{"formula": "BiOSbSr₄", "sg": "I4mm, no. 107", "xc": "DFT (PBEsol)", "theoretical minimum direct energy gap [eV]": 0.993}
{"formula": "Ba₂F₆Mg", "sg": "I4/mmm, no. 139", "case": "ε_biax = -0.75% in the (001) plane", "xc": "mBJ", "theoretical minimum direct energy gap [eV]": 8.583}
{"formula": "O₆PbV₂", "sg": "C2/m, no. 12", "measured": "O6PbV2 (Pnma): band gap = 2.6 eV", "xc": "DD-r2SCANH+SOC", "theoretical minimum direct energy gap [eV]": 3.639}
{"formula": "As₂BaCa", "sg": "P6̄m2, no. 187", "case": "uniaxial strain ∥ [11̄00]: -2%", "xc": "r2SCAN meta-GGA", "remark": "doubtful: the gap is so narrow that the bands may be crossed or inverted", "theoretical minimum direct energy gap [eV]": 0.631}
{"formula": "Ge₃Si₆Sn", "sg": "I4̄m2, no. 119", "xc": "HISS", "theoretical minimum direct energy gap [eV]": 1.056}
{"formula": "Cd₃HgS₂Se₂", "sg": "R3m, no. 160", "xc": "HSE06 hybrid DFT", "theoretical minimum direct energy gap [eV]": 1.115}
{"formula": "Bi₃Br₂ISr₆", "sg": "C2/m, no. 12", "case": "ε_biax = +1.5% in the (001) plane", "xc": "HSE06 hybrid DFT", "theoretical minimum direct energy gap [eV]": 1.336, "ΔE vs. the undeformed cell [meV/atom]": 2.549, "mean biaxial stress (tension positive) [GPa]": 0.679}
{"formula": "Cl₂HK", "sg": "I4/mcm, no. 140", "case": "in the KHBr₂ lattice", "xc": "HSE06 hybrid DFT", "theoretical minimum direct energy gap [eV]": 6.394}
{"formula": "Ag₂S₅Sr₂Th", "sg": "C2/m, no. 12", "xc": "HSE06 hybrid DFT", "theoretical minimum direct energy gap [eV]": 2.343}
{"formula": "AsGaGeSe", "sg": "P3m1, no. 156", "xc": "TM", "theoretical minimum direct energy gap [eV]": 0.694}
{"formula": "AgP2", "sg": "P21/c", "case": "+2% biaxial strain in the (100) plane, other dimensions held", "xc": "DSH", "theoretical minimum direct energy gap [eV]": 1.355}
{"formula": "tetragonal scheelite BiVO4", "sg": "I41/a", "case": "+1% biaxial strain in the (001) plane", "xc": "WC", "theoretical minimum direct energy gap [eV]": 2.118}
{"formula": "Cl₂F₄PtRb₂", "sg": "I4/mmm, no. 139", "xc": "HSE06 hybrid DFT", "theoretical minimum direct energy gap [eV]": 3.481}
{"formula": "Cu₂GaInS₄", "sg": "I4̄2m, no. 121", "xc": "LMBJ", "theoretical minimum direct energy gap [eV]": 0.916}
{"formula": "Cu2ZnSiS4", "sg": "Pc", "case": "+2.4% biaxial strain in the (100) plane, other dimensions held", "measured": "unstrained Cu2ZnSiS4 (wurtz-stannite, Pmn21): smallest direct gap = 3.48 eV (single crystal, E parallel to c, extrapolated to 0 K, piezoreflectance)", "xc": "HSE06 hybrid DFT", "theoretical minimum direct energy gap [eV]": 2.826}
{"formula": "Y2ScGaN4", "sg": "Pmmm", "xc": "DFT-LDA", "theoretical minimum direct energy gap [eV]": 0.319}